When a neutral Co vacancy (V_Co) in Tc2CoRu (No. 63) (cobalt-rich environment) is calculated with DFT (r2SCAN), the formation energy is 2.3 eV.

When GeS (P21/m) is calculated with r2SCAN+D4, the mean atomic volume is 21 A^3/atom. In experiments on GeS (Pnma), the volume is 20.48 Å³/atom (diffraction).

When CsTi30Ga9C18O6 (No. 189) is calculated with DFT (r2SCAN), the formation energy is -1.2 eV atom⁻¹.

We ran DFT (r2SCAN) on D022 VPt3 (No. 139) and found that its mass density is 17.92 g/cm^3, its decomposition energy ΔEd (compound minus competing phases) is -17 meV per atom, its cohesive energy is 5.95 eV atom⁻¹ and its density of states at the Fermi level is 0.72 per eV per atom.